Simulation summary

Within GGA-PBEsol, ordered Hf0.5Zr0.5O2 (space group #4) is found to have a volume of 11 Å³ per atom.
chalcopyrite CdSnSb2 was studied in PET-OMAD-S (machine-learned potential), where its volume equals 34 Å³ per atom.
Within GGA-PBEsol, Zr6BSnSi (space group #174) is found to have a volume of 19 Å³ per atom.
Within PBE+D3(BJ), LaOI (space group P4/nmm) is found to have a volume of 26 Å³ per atom. In the lab, it shows a volume of 26.12 Å³/atom (diffraction).
Within PET-MAD-S 1.6 (machine-learned potential), B2 AuZn (under 5 GPa pressure) is found to have a volume of 15 Å³ per atom. In the lab, AuZn (Pm-3m) at ambient pressure shows a volume of 16.23 Å³/atom (diffraction).
Within GGA-PBEsol, ordered Sc0.75In0.25N (space group #65) (-1.2% biaxial strain parallel to (001)) is found to have a volume of 11 Å³ per atom.
YAlO3 (space group #167) was studied in GGA-PBE, where its volume equals 10 Å³ per atom. Experiment gives YAlO3 (P63/mmc) a volume of 12.34 Å³/atom (diffraction).
CrNb3S6 (space group #182) (moments aligned ferromagnetically) was studied in GGA-PBEsol, where its volume equals 17 Å³ per atom.
Within GGA-PBE, wurtzite AlN (space group P63mc) (+1.2% uniaxial strain along [11-20]) is found to have a volume of 11 Å³ per atom. As measured, unstrained AlN (P63mc) has a volume of 10.43 Å³/atom (diffraction).
Zr4C3N (space group #166) (-2.25% biaxial strain parallel to (0001)) was studied in PBE+rVV10L, where its volume equals 12 Å³ per atom.
Within GGA-PBEsol, Zn2TiSiO6 (space group R3) is found to have a volume of 9 Å³ per atom.
KSbF6 (space group #132) (under 10 GPa pressure) was studied in PBEsol+D3(BJ), where its volume equals 13 Å³ per atom.
Within GGA-PBEsol, ordered In0.75Ga0.25P0.25As0.75 (space group #25) is found to have a volume of 26 Å³ per atom.
AlNi (space group #166) was studied in MACE-MPA-0 (machine-learned potential), where its volume equals 12 Å³ per atom. Experiment gives AlNi (Pm-3m) a volume of 11.96 Å³/atom (diffraction).
Within GGA-PBE, LuCo6Ge6 (space group #191) is found to have a volume of 13 Å³ per atom.
Within rigid-ion Morse (force field), Li2CoTiO4 (space group #1) (ordered Cm structure) is found to have a volume of 9 Å³ per atom.
FeB-type ZrSi (-1.6% biaxial strain parallel to (001)) was studied in GGA-PBEsol, where its volume equals 17 Å³ per atom. Experimentally, unstrained ZrSi (Pnma) has a volume of 17.41 Å³/atom (diffraction).
Within PBE+U, MgGd4Pt (space group #216) is found to have a volume of 29 Å³ per atom.
Pb3SO6 (space group Cmcm) was studied in LDA, where its volume equals 17 Å³ per atom. When Pb3SO6 (P21/m) is measured, the volume is 16.23 Å³/atom (diffraction).
Within GGA-PBE, PbCaZrSnO6 (space group #216) is found to have a volume of 14 Å³ per atom.
Within GGA-PBEsol, Ge2Bi2Te5 (space group #8) (+1% biaxial strain parallel to (010)) is found to have a volume of 32 Å³ per atom.
Within SevenNet-l3i5 (machine-learned potential), FeCo2Si6 (space group #164) is found to have a volume of 13 Å³ per atom.
WHfSi2 (space group #187) was studied in r²SCAN, where its volume equals 16 Å³ per atom.
Within PET-MAD-S 1.6 (machine-learned potential), GeSiAs2O (space group #9) (-1.2% biaxial strain parallel to (100)) is found to have a volume of 20 Å³ per atom.
Within GGA-PBEsol, TaVC2 (space group #166) is found to have a volume of 10 Å³ per atom.
zincblende ZnS was studied in GGA-PBE, where its volume equals 20 Å³ per atom. As measured, it has a volume of 19.84 Å³/atom (diffraction).
Within PET-MAD-S 1.6 (machine-learned potential), AuCu3-type LaPd3 is found to have a volume of 18 Å³ per atom. Measurements on it find a volume of 18.89 Å³/atom (diffraction).
Within GGA-PBE, ordered Sn0.0625Ge0.0625Si0.875 (space group #115) is found to have a volume of 21 Å³ per atom.
GeSi4C4Sn (space group Imm2) (+2% biaxial strain in the (001) plane) was studied in GFN1-xTB (tight binding), where its volume equals 14 Å³ per atom.
HfTi7Si8 (space group Pm) was studied in GGA-PBE, where its volume equals 15 Å³ per atom.
CoPdBiAs (space group #25) was studied in GGA-PBEsol, where its volume equals 18 Å³ per atom.
In4P2AsSb (space group Pmm2) was studied in r²SCAN, where its volume equals 29 Å³ per atom.